First-principles data

DFT (r2SCAN) run on HfN4TiZr2 (P2/m), biaxial ε∥ = +3.6%, (001) plane finished: cell length a = 5.683 Å, unit-cell edge length b = 3.292 Å, c lattice constant = 5.406 Å, mass density = 8.156 g/cm3, average nearest-neighbor distance ⟨dNN⟩ = 2.266 Å, shortest bond length from N to its first coordination sphere = 2.251 Å
DFT (PBEsol) run on Hf2N4NbV (C2/m), uniaxial strain ε = +1.6% along [010] finished: cell length a = 10.10 Å, unit-cell edge length b = 3.166 Å, c lattice constant = 5.373 Å, mass density = 10.92 g/cm3, average nearest-neighbor distance ⟨dNN⟩ = 2.163 Å, shortest bond length from N to its first coordination sphere = 2.151 Å
DFT (LDA) run on CrHf3N7Nb3 (Cm), biaxial ε∥ = +0.75%, (010) plane finished: cell length a = 10.31 Å, unit-cell edge length b = 3.100 Å, c lattice constant = 9.325 Å, mass density = 10.78 g/cm3, average nearest-neighbor distance ⟨dNN⟩ = 2.116 Å, shortest bond length from Cr to its first coordination sphere = 1.976 Å
DFT (PBE) run on HgZn2Sn3P6 (P-4m2) finished: cell length a = 4.085 Å, c lattice constant = 17.41 Å, mass density = 4.989 g/cm3, average nearest-neighbor distance ⟨dNN⟩ = 2.481 Å, shortest bond length from Zn to its first coordination sphere = 2.405 Å, distance from Zn to its farthest first-shell neighbor = 2.406 Å
DFT (PBE) run on C2NbTi (P4/mmm), at p = 4.5 GPa finished: cell length a = 3.108 Å, c lattice constant = 4.386 Å, mass density = 6.459 g/cm3, average nearest-neighbor distance ⟨dNN⟩ = 2.193 Å, shortest bond length from Nb to its first coordination sphere = 2.193 Å, distance from Nb to its farthest first-shell neighbor = 2.198 Å
DFT (r2SCAN) run on AlGa2InSb4 (Pmm2), biaxial ε∥ = -0.8%, (001) plane finished: cell length a = 4.381 Å, unit-cell edge length b = 4.384 Å, c lattice constant = 12.60 Å, mass density = 5.274 g/cm3, average nearest-neighbor distance ⟨dNN⟩ = 2.681 Å, shortest bond length from Ga to its first coordination sphere = 2.660 Å
DFT (PBEsol) run on Mo2W (Fmmm) finished: cell length a = 3.139 Å, unit-cell edge length b = 4.439 Å, c lattice constant = 13.34 Å, mass density = 13.43 g/cm3, average nearest-neighbor distance ⟨dNN⟩ = 2.715 Å
rVV10 run on Mo3Te8W (Imm2), biaxial ε∥ = -2.4%, (010) plane finished: cell length a = 3.512 Å, unit-cell edge length b = 28.85 Å, c lattice constant = 6.084 Å, mass density = 8.040 g/cm3, average nearest-neighbor distance ⟨dNN⟩ = 2.750 Å, shortest bond length from W to its first coordination sphere = 2.752 Å
DFT (PBE) run on AsInPd5 (P4/mmm), biaxial ε∥ = -1%, (001) plane finished: cell length a = 4.011 Å, c lattice constant = 7.156 Å, mass density = 10.41 g/cm3, average nearest-neighbor distance ⟨dNN⟩ = 2.603 Å, shortest bond length from As to its first coordination sphere = 2.510 Å, distance from As to its farthest first-shell neighbor = 2.510 Å [measured: unstrained AsInPd5 (P4/mmm): a = 3.987, c = 6.985 Å (powder XRD)]
DFT (LDA) run on Hf2S8TiZr (P-42m), at p = 5 GPa finished: cell length a = 6.002 Å, c lattice constant = 6.051 Å, mass density = 5.732 g/cm3, average nearest-neighbor distance ⟨dNN⟩ = 2.408 Å, shortest bond length from Zr to its first coordination sphere = 2.529 Å, distance from Zr to its farthest first-shell neighbor = 2.705 Å
DFT (PBEsol) run on Li4CoCuIn2 (R3m), +1.5% biaxial strain in the (11-20) plane finished: cell length a = 4.385 Å, c lattice constant = 21.82 Å, mass density = 5.272 g/cm3, average nearest-neighbor distance ⟨dNN⟩ = 2.642 Å, shortest bond length from In to its first coordination sphere = 2.626 Å, distance from In to its farthest first-shell neighbor = 3.179 Å
DFT (PBE) run on Al2Ga3Sb5 (R3m), biaxial ε∥ = +1.5%, (0001) plane finished: cell length a = 4.467 Å, c lattice constant = 53.47 Å, mass density = 4.701 g/cm3, average nearest-neighbor distance ⟨dNN⟩ = 2.698 Å, shortest bond length from Al to its first coordination sphere = 2.699 Å, distance from Al to its farthest first-shell neighbor = 2.721 Å
DFT (PBEsol) run on GaInN4Sc2 (P2_1/m), biaxial ε∥ = -1.6%, (001) plane finished: cell length a = 5.362 Å, unit-cell edge length b = 3.102 Å, c lattice constant = 10.54 Å, mass density = 6.334 g/cm3, average nearest-neighbor distance ⟨dNN⟩ = 2.176 Å, shortest bond length from In to its first coordination sphere = 2.256 Å
DFT (PBEsol) run on Ga2In2SeTe3 (Pmm2), at p = 4.5 GPa finished: cell length a = 4.047 Å, unit-cell edge length b = 5.815 Å, c lattice constant = 8.184 Å, mass density = 7.163 g/cm3, average nearest-neighbor distance ⟨dNN⟩ = 2.813 Å, shortest bond length from Ga to its first coordination sphere = 2.727 Å
DFT (r2SCAN) run on H4HfV2 (I4_1/a), biaxial ε∥ = -0.5%, (001) plane finished: cell length a = 5.363 Å, c lattice constant = 7.833 Å, mass density = 8.383 g/cm3, average nearest-neighbor distance ⟨dNN⟩ = 1.821 Å, shortest bond length from V to its first coordination sphere = 1.789 Å, distance from V to its farthest first-shell neighbor = 1.817 Å
DFT (PBEsol) run on AuCoHfLa (Amm2) finished: cell length a = 4.478 Å, unit-cell edge length b = 3.646 Å, mass density = 11.76 g/cm3